{"formula": "TiV2RuO6", "sg": "R3", "xc": "MACE-MPA-0 (machine-learned potential)", "average volume per atom [Å3/atom]": 10.7}
{"formula": "L12 Ni3Mn", "sg": "Pm-3m", "xc": "DFT-PBEsol", "average volume per atom [Å3/atom]": 10.8, "experiment": "volume 11.60 Å³/atom (diffraction)"}